Simulation summary

When TiRuAl$_2$ (#216) is calculated with HSE06, the calculated band gap is 0.9 eV.

We ran DSH on Al$_7$PSb$_6$ (#119) and found that its calculated smallest direct gap is 1.533 eV.

We ran N12 on ZrAgZn$_2$ (#225) and found that its lowest optical phonon at the zone centre (negative if imaginary) is 129.4 cm⁻¹, its reflectance at 589 nm is 48.28 %, its refractive index at 589 nm is 3.002, its extinction coefficient at 589 nm is 2.683, its refractive index at 193 nm is 1.592 and its extinction coefficient at 193 nm is 2.605.

We ran HSE06 on ordered CuInSi$_{0.5}$Ge$_{0.5}$Se$_4$ (#5) and found that its calculated band gap is 1.9 eV.

We ran PET-MAD-S 1.6 (machine-learned potential) on Mn5Si3 (P63/mcm) (+1% biaxial strain in the (0001) plane, other dimensions held) and found that its energy relative to the unstrained cell is 4.182 meV/atom and its mean in-plane stress, positive in tension is 6.017 GPa.

When hexagonal lanthanum sesquioxide (#164) (ε$_{biax}$ = -2% in the (11$\bar{2}$0) plane) is calculated with PBE0@PBE, the calculated band gap is 6.3 eV. As measured, unstrained La2O3 (P-3m1) has a band gap of 5.4 eV (single crystal, optical absorption edge).

We ran r2SCAN on Zn$_2$InPN$_4$ (#82) and found that its electron effective mass is 0.26 electron masses.

We ran SCAN+rVV10 on Pt$_7$AuSn (#44) and found that its calculated band gap is 0.0 eV.

When Fe$_5$Ni$_6$Al (#71) is calculated with r2SCAN, the density of states within about 0.4 eV of the Fermi level is 0.583 states/eV per atom, the spin polarisation near the Fermi level is -50.49 % and the largest spin moment on one atom is 3.032 μB.

When Ba$_4$NiBiO$_8$ (#65) (+4.5% axial strain in the [001] direction) is calculated with r2SCAN, the lattice constant a is 5.762 Å, the lattice constant b is 13.15 Å, the lattice constant c is 6.062 Å, the density is 6.834 g/cm³, the mean distance to the nearest neighbour is 2.206 Å and the shortest distance from O to its first shell of neighbours is 1.946 Å.

We ran PBEsol on MnFe5Al4 (P4/mmm) (remark: doubtful) and found that its volume is 11 Å³ per atom.

When lanthanum yttriate (#13) is calculated with PBEsol, the volume is 15 Å³ per atom.

When V$_3$NiN (#221) is calculated with MACE-MPA-0 (machine-learned potential), the formation energy is -0.6 eV per atom.

We ran HSE06 on Ru$_3$Ni$_3$GeSi$_5$ (#99) and found that its calculated band gap is 0.0 eV.

When Mo$_3$Al$_2$ (#127) is calculated with LAK, the reflectance at 589 nm is 44.67 %, the refractive index at 589 nm is 3.503, the extinction coefficient at 589 nm is 2.246, the refractive index at 193 nm is 1.395 and the extinction coefficient at 193 nm is 1.781.

When PtNi$_2$Si$_6$ (#139) is calculated with PBEsol, the formation energy is -0.5 eV per atom.

When Mg$_4$YSe$_5$ (#139) is calculated with PET-OMAD-S (machine-learned potential), the bulk modulus is 60 GPa.

When KNaNb2Se6 (Cmm2) is calculated with WC (remark: doubtful: it includes the strain energy of another functional's geometry), the formation energy is -0.8 eV per atom.

We ran MS2 on LiO (P63/mmc) (started as wurtzite) and found that its formation energy is -0.8 eV per atom. In the lab, Li2O2 (hexagonal, P63/mmc) shows a formation enthalpy of -636 kJ/mol.

We ran TASK on MnAlSbS (#160) (remark: not the ground state) and found that its largest spin moment on one atom is 4.565 μB.

We ran r2SCAN on ZrHf$_2$Zn$_3$ (#123) (using the ZrTi$_2$Zn$_3$ cell parameters) and found that its density of states within about 0.2 eV of the Fermi level is 0.184 states/eV per atom.

We ran r2SCAN+rVV10 on CO2 (P42/mnm) (at 1 GPa) (remark: doubtful) and found that its lattice constant a is 4.066 Å and its change in volume is -7.016 %.

We ran PBEsol on LaPdSi$_2$ (#63) (ε$_{biax}$ = +1.5% in the (001) plane) and found that its density of states within about 0.2 eV of the Fermi level is 0.423 states/eV per atom, its energy relative to the unstrained cell is 4.752 meV/atom and its mean in-plane stress, positive in tension is 2.625 GPa.

We ran LDA on Sc$_3$CoPt$_2$ (#123) and found that its magnetic moment is 0.0 μB per atom.